We ran r2SCAN+D3(BJ) on a (10-10) slab of Mg2SnS3 (P-3m1) (9.8 Å thick) and found that its IP is 4.30 eV.

When a (1 1 0) slab of rocksalt barium monotelluride (5.0 Å thick) is calculated with DFT (PBE), the calculated lowest direct bandgap is 2.459 eV.

When a (11-20) slab of L11 NiCu (8.8 Å thick) is calculated with DFT (PBE), the calculated bandgap is 0.00 eV.

When a Ni_Co center in Mn2FeCo (P4mm) (25% Ni substitution) is calculated with DFT (PBE), the lattice parameter along the a axis is 2.814 Å, the length of lattice vector c is 5.800 Å, the mean dopant-site bond length (CN = 8) is 2.480 Å and the change in average atomic volume is 0.350 %.

When the (100) surface of InBi (P4/nmm) (7.4 Å film) is calculated with DFT (PBEsol) (remark: doubtful), the density of electronic states g(E) within roughly 0.2 eV on either side of the Fermi level is 0.571 states/eV per atom.

We ran DFT (PBE) on a (1 0 0) slab of PtNiSi2 (Pmn21) (3.5 Å thick) (remark: doubtful: it includes the strain energy of another functional's geometry) and found that its surface energy per unit area is 1.67 J/m².

We ran DFT (PBE) on a P_N center (site 5 of 6) in GaAl2N3 (P3m1) (1-in-24 replacement) and found that its energy of substitution is 3.16 eV.

We ran DFT (PBE) on the (001) surface of RhGe (Pnma) (13.0 Å film) and found that its avg. NN distance r_NN is 2.472 Å, its geometric slab thickness excluding atomic radii is 11.69 Å and its closest atom–atom distance is 2.450 Å.

When a 2D form of alpha-titanous chloride (N = 2 layers) is calculated with DFT-LDA, the workfunction is 5.41 eV.

When the (11-20) surface of SrGa2H2 (P-3m1) (6.7 Å film) is calculated with WC (remark: doubtful: it includes the strain energy of another functional's geometry), the surface energy per unit area is 1.10 J/m².

When a Co_Mn center in lithium manganese dioxide (LiMnO2) (P2/c) (1-in-8 replacement) is calculated with DFT (PBEsol), the cell spin magnetic moment is 2.001 μ_B and the largest on-site spin moment is 3.362 μ_B.

We ran DFT (PBE) on a neutral Cd_i center in Ti2CdPb (I4/mmm) (32-atom simulation cell, with respect to the elemental phases) and found that its ΔE_f is 3.78 eV.

When ScGaInAlO6 (Cm) is calculated with DFT (PBEsol), the heat of formation is -2.57 eV per atom.

When Zn4Se3S (P-43m) is calculated with DFT (PBE), the heat of formation is -0.76 eV per atom.

When a 2D form of NbWSe4 (Cm) (1-layer slab) is calculated with PET-OMAD-S (machine-learned potential) (remark: doubtful: it includes the strain energy of another functional's geometry), the heat of formation is -0.73 eV per atom.

We ran WC on Sn substituting for Sb (site 2 of 2) in GeSb2Te4 (R3m) (1 in 8) (remark: doubtful: it includes the strain energy of another functional's geometry) and found that its energy of substitution is -0.52 eV.

When a neutral V_Ge center (site 2 of 11) in Ge11Si (P1) (24-atom supercell) is calculated with DFT (PBE), the cell spin magnetic moment is 0.096 μ_B and the largest on-site spin moment is 0.013 μ_B.

When In3Ga3AsP5 (Cm) is calculated with PBE+D3(BJ), the effective mass of electrons is 0.06 m0.

When a (0 1 0) slab of InGaN2 (Pmc21) (5.8 Å thick) is calculated with HSE06@PBE, the electron affinity χ is 4.17 eV.

When a 2D form of BiSbTe3 (P2/m) (N = 2 layers) is calculated with PBE+D3, the IP is 4.88 eV.

We ran PBE+D3(BJ) on a 2D form of niobium oxydiiodide (NbOI2) (C2) (N = 2 layers) and found that its IP is 5.22 eV.

We ran HSE06 hybrid DFT on a Fe_Sc center (site 2 of 3) in InSc3Al2N6 (P3m1) (1-in-9 replacement) and found that its calculated maximum gap around the Fermi energy is 2.733 eV, its calculated HOMO-LUMO gap is 2.733 eV, its cell spin magnetic moment is 5 μ_B and its largest on-site spin moment is 3.988 μ_B.

We ran DFT (PBE) on the (110) surface of ScB2N3 (C2/m) (7.6 Å film) and found that its avg. NN distance r_NN is 1.517 Å, its geometric slab thickness excluding atomic radii is 7.371 Å and its closest atom–atom distance is 1.309 Å.

When Si2GeSn (R3m) is calculated with DFT-LDA (remark: doubtful: it includes the strain energy of another functional's geometry), the heat of formation is 0.10 eV per atom.

We ran rev-vdW-DF2 on Ge2SeTe (P21/m) and found that its cell volume per atom is 25.6 A^3/atom.

We ran DFT (PBE) on FeCo2 (P-3m1) and found that its heat of formation is 0.04 eV per atom.

Measurements on undoped ZnSnO3 (R-3) find an optical gap of 3.7 eV (at an unstated temperature, by optical absorption). We ran DFT (PBEsol) on an Al_Zn center in zinc tin trioxide (ZnSnO3) (R32) (1-in-8 replacement) and found that its calculated maximum gap around the Fermi energy is 1.054 eV and its calculated HOMO-LUMO gap is 0.000 eV.

When a neutral C vacancy in zinc-blende GeC (F-43m) (32-atom cell, C-rich) is calculated with r2SCAN meta-GGA (remark: doubtful), the ΔE_f is 3.31 eV.

Experiment gives BP (F-43m) a band gap of 2.1 eV. When wurtzite BP (P63mc) is calculated with HSE06@PBE, the calculated maximum gap around the Fermi energy is 1.763 eV and the calculated HOMO-LUMO gap is 1.763 eV.

Experimentally, HfO2 (monoclinic, P21/c) has a band gap of 5.54 eV (single crystal, optical measurement quoted from earlier work). We ran LAK on orthorhombic-I hafnium(IV) oxide (Pbca) and found that its calculated bandgap is 4.74 eV.

We ran PET-MAD-S 1.6 (machine-learned potential) on HfTiSi4 (Amm2) (remark: without LO-TO splitting) and found that its highest phonon wavenumber at q = 0 (without LO–TO splitting) is 459 cm-1.

When the (100) surface of SiO2 (Pna21) (5.1 Å film) is calculated with DFT (PBEsol), the avg. NN distance r_NN is 1.624 Å and the closest atom–atom distance is 1.605 Å.